Calculated properties

HSE06 gives RbKBr$_{2}$ in Fm$\bar{3}$m (on the lattice of RbKCl2) (remark: without LO-TO splitting) an ω$_{max}$(Γ) of 112 cm-1. PBEsol gives TiPtAg in P4/nmm (remark: without LO-TO splitting) an ω$_{max}$(Γ) of 266 cm-1. In the lab, unstrained AlB2 (hexagonal AlB2-type, P6/mmm) shows a highest zone-centre phonon of 980 cm⁻¹ (Raman scattering). HSE06 gives AlB$_{2}$ in P6/mmm (+1% uniaxial strain along [0001]) (remark: without LO-TO splitting) an ω$_{max}$(Γ) of 1018 cm-1. PET-OMAD-S (machine-learned potential) predicts that K$_{2}$AuBr$_{2}$Cl$_{2}$ in Cmmm (-0.5% biaxial strain in the (001) plane) (remark: without LO-TO splitting) has an ω$_{max}$(Γ) of 276 cm-1. Measurements on Bi2Se3 (R-3m) find a highest zone-centre phonon of 174.5 cm⁻¹ (single crystal, Raman scattering). PBEsol gives Bi$_{2}$Se$_{3}$ in P2$_{1}$/m (remark: without LO-TO splitting) an ω$_{max}$(Γ) of 174 cm-1. rVV10 gives PdGeS$_{4}$ in P2/m (remark: without LO-TO splitting) an ω$_{max}$(Γ) of 334 cm-1. MACE-MPA-0 (machine-learned potential) predicts that AgBO2 in C2/m (remark: without LO-TO splitting) has an ω$_{max}$(Γ) of 1063 cm-1. HSE06 gives Zn$_{3}$Ru in P6$_{3}$/mmc (remark: without LO-TO splitting) an ω$_{max}$(Γ) of 241 cm-1.